crystal & space group & system & functional & remark & result & experiment \\
\hline
TaRu2Al & P4/mmm & - & r2SCAN & - & DOS near EF (about ±0.2 eV) 0.212 states/eV per atom; mean carrier speed at the Fermi energy 4.810 10⁵ m/s & - \\
TiVCl6 & P-31m & uniaxial [0001] strain of +1.6%, laterally clamped & vdW-DF-cx & - & DOS near EF (about ±0.2 eV) 0.641 states/eV per atom; electron spin polarization in an energy window around EF 67.61 %; maximum spin magnetic moment on a single atom 1.898 Bohr magnetons & - \\
ordered TiS1.5Se0.5 & P3m1 & - & GFN1-xTB (tight binding) & doubtful: it relaxed to a cell whose proportions differ from the given one's by over 8% & DOS near EF (about ±0.2 eV) 0.458 states/eV per atom; GH 12.30 GPa; Hill-averaged Young's modulus 33.96 GPa; C11 105.6 GPa; C12 24.94 GPa; C13 24.50 GPa & - \\
1T-FeCl2 & - & biaxial ε∥ = -2%, (0001) plane & LDA & - & DOS near EF (about ±0.2 eV) 0.753 states/eV per atom; mean carrier speed at the Fermi energy 1.553 10⁵ m/s; electron spin polarization in an energy window around EF -100 %; maximum spin magnetic moment on a single atom 3.465 Bohr magnetons & unstrained FeCl2 (R-3m): ordered moment = 4.2 μB (for Fe, 4.2 K) \\
NbWS3Te & P3m1 & at the lattice parameters of NbVS3Te & LDA (VWN) & - & DOS near EF (about ±0.2 eV) 0.465 states/eV per atom & - \\
CoNi2Fe & I-4m2 & - & PBEsol & - & DOS near EF (about ±0.2 eV) 1.019 states/eV per atom; mean carrier speed at the Fermi energy 2.639 10⁵ m/s; electron spin polarization in an energy window around EF -67.01 %; maximum spin magnetic moment on a single atom 2.582 Bohr magnetons; unscreened plasma energy averaged over polarisation directions 5.763 eV; in-plane Drude plasma frequency 5.721 eV & - \\
HfSiTe & P4/nmm & - & LDA+SOC & - & DOS near EF (about ±0.2 eV) 0.178 states/eV per atom & - \\
NiPt & R-3m & - & PBE & - & DOS near EF (about ±0.2 eV) 1.412 states/eV per atom; mean carrier speed at the Fermi energy 3.410 10⁵ m/s; electron spin polarization in an energy window around EF -60.43 %; maximum spin magnetic moment on a single atom 0.749 Bohr magnetons & Ni0.5Pt0.5 (alloy, Fm-3m): ordered moment = 0.28 μB (for Ni, magnetic diffuse neutron scattering) \\